{"formula": "NbIO₄F₂", "sg": "P1", "xc": "SCAN+rVV10", "mean atomic volume [A^3/atom]": 14.2}
{"formula": "SrMgPt₂Sn", "sg": "I4̄m2", "xc": "r2SCAN", "mean atomic volume [A^3/atom]": 22.2}
{"formula": "HfMoSi₂C₄", "sg": "P3m1", "case": "+2% biaxial strain in the (0001) plane", "xc": "SevenNet-l3i5 (machine-learned potential)", "mean atomic volume [A^3/atom]": 13.1}
{"formula": "TeO2", "sg": "P212121", "xc": "PBEsol", "mean atomic volume [A^3/atom]": 15.1, "measured": "volume = 15.23 Å³/atom (diffraction)"}
{"formula": "InP", "sg": "P4₂/mnm", "xc": "Vashishta (force field)", "mean atomic volume [A^3/atom]": 27.6, "measured": "InP (F-43m): volume = 25.27 Å³/atom (diffraction)"}
{"formula": "Al₂PAs", "sg": "Pmc2₁", "case": "at 4 GPa", "xc": "PET-MAD-S 1.6 (machine-learned potential)", "mean atomic volume [A^3/atom]": 20.7}
{"formula": "ilmenite-type ZnTiO3", "sg": "R-3", "case": "+1.2% biaxial strain in the (0001) plane", "xc": "rigid-ion Morse (force field)", "mean atomic volume [A^3/atom]": 10.5}
{"formula": "CsInSe", "sg": "Cmcm", "xc": "LDA", "mean atomic volume [A^3/atom]": 33.7}
{"formula": "NaAgF₆", "sg": "R3̄m", "case": "at 1.5 GPa", "xc": "AM05", "mean atomic volume [A^3/atom]": 12.7}
{"formula": "Rb2AuCuSe2", "sg": "C2/m", "xc": "SevenNet-0 (machine-learned potential)", "mean atomic volume [A^3/atom]": 34.9}
{"formula": "RbLi₂Sb", "sg": "R3̄m", "xc": "PBEsol", "mean atomic volume [A^3/atom]": 29.2}
{"formula": "Mo3Rh5", "sg": "Amm2", "xc": "HSE12", "mean atomic volume [A^3/atom]": 13.9}